brownmillerite In$_{2}$O$_{5}$Sr$_{2}$ was studied in r2SCANh, where its V/N equals 15.5 Å^3/atom. As measured, it has a volume of 15.46 Å³/atom (diffraction).

Eu$_{3}$InO in #221 was studied in DFT (r2SCAN), where its V/N equals 25.4 Å^3/atom.

Mn$_{5}$Si$_{2}$ in #92 was studied in DFT (r2SCAN), where its V/N equals 12.8 Å^3/atom. Measurements on it find a volume of 12.35 Å³/atom (diffraction).

Within DFT (r2SCAN), As$_{3}$Ge$_{3}$K in #62 is found to have a V/N of 26.9 Å^3/atom.

Ag$_{8}$Bi$_{7}$F$_{32}$Nb in #139 was studied in r2SCAN0, where its V/N equals 14.8 Å^3/atom.

Within DFT (r2SCAN), AlCo$_{3}$Fe$_{2}$ in #65 is found to have a V/N of 11.4 Å^3/atom.

Within DFT (r2SCAN), Ru$_{3}$YZr$_{2}$ in #123 is found to have a V/N of 18.1 Å^3/atom.

Cl$_{2}$Cs$_{4}$Se in #141 was studied in r2SCAN+rVV10, where its V/N equals 44.9 Å^3/atom.